{"compound": "NiAs-type nickel monotelluride", "space_group": "P63/mmc", "method": "DFT-r2SCAN", "resistivity ρ at 300 K [uOhm cm]": 19}
{"compound": "ZrSiC2", "space_group": "P63mc", "method": "DFT-r2SCAN", "average volume per atom [Å³ per atom]": 13}
{"compound": "CuRh", "space_group": "P4/mmm", "method": "PET-OMAD-S (machine-learned potential)", "average volume per atom [Å³ per atom]": 13}
{"compound": "wurtzite cadmium monosulfide", "space_group": "P63mc", "experimental value": "volume 25.12 Å³/atom (diffraction)", "method": "DFT-PBEsol", "average volume per atom [Å³ per atom]": 25}